rhombohedral LiGeNO (R3m, rhombohedral) by PET-OMat-S (machine-learned potential) → volume 11 Å³ per atom
monoclinic Pd2ZrCeSb2 (C2/m, monoclinic), -1.5% uniaxial strain along [11-20] by SevenNet-l3i5 (machine-learned potential) → volume 22 Å³ per atom
tetragonal Ti4WC5 (I4/m, tetragonal) by DFT (PBEsol) → volume 10 Å³ per atom
NaCl by r2SCAN meta-GGA → volume 22 Å³ per atom; vs lab value: volume 22.43 Å³/atom (298 K, diffraction)
W3Te5S (Cm) by r2SCAN+rVV10 → volume 25 Å³ per atom
trigonal Hg4Cd4S7Se (P3m1, trigonal) by Stillinger-Weber (force field) → volume 25 Å³ per atom
orthorhombic CuBa (Cmcm, orthorhombic) by r2SCAN+SOC (remark: doubtful: it relaxed to a cell whose proportions differ from the given one's by over 8%) → volume 35 Å³ per atom
hexagonal PdBaO3 (P6_3mc, hexagonal) by DFT (PBEsol) → volume 15 Å³ per atom
trigonal AuHfTi (P-3m1, trigonal) by DFT (PBEsol) → volume 18 Å³ per atom
rhombohedral Pt2PdTe3Se3 (R3, rhombohedral) by rVV10 → volume 24 Å³ per atom
Sc2TiB6 (P6/mmm) by r2SCAN meta-GGA → volume 10 Å³ per atom
hexagonal HfBe5 (P6/mmm, hexagonal) by MS2 → volume 10 Å³ per atom
tetragonal Mn4Fe (I4/m, tetragonal), at 4 GPa by MEAM (force field) → volume 12 Å³ per atom
tetragonal InZn2AgSe4 (I-42m, tetragonal), -4.5% biaxial strain in the (001) plane by SCAN0 → volume 24 Å³ per atom
SrN2 (I4/mmm) by GAM → volume 16 Å³ per atom
monoclinic ZnCd2MgS2O2 (Pm, monoclinic) by HSE06 hybrid DFT → volume 18 Å³ per atom
orthorhombic Al7Ag (Cmmm, orthorhombic) by DFT-LDA → volume 16 Å³ per atom
monoclinic InKCs2Br4 (P2/m, monoclinic), at 1.5 GPa by r2SCAN meta-GGA → volume 39 Å³ per atom
monoclinic Ti2InTlO7 (C2, monoclinic) by r2SCAN+D3(BJ)-ATM → volume 14 Å³ per atom
hexagonal RuGeSi (P-62m, hexagonal) by vdW-DF3-opt1 → volume 15 Å³ per atom
TiNiSi4 (C2/m) by r2SCAN+rVV10 → volume 15 Å³ per atom
hexagonal YBa (P6_3/mmc, hexagonal) by MS-B86bl → volume 43 Å³ per atom
Y2ScAu3O6 (C2/m) by DFT (PBEsol) → volume 15 Å³ per atom
spinel In2CdO4 (Fd-3m, cubic), -2% biaxial strain in the (110) plane by r2SCAN meta-GGA → volume 14 Å³ per atom; vs lab value: unstrained In2CdO4 (Fd-3m): volume 13.75 Å³/atom (diffraction)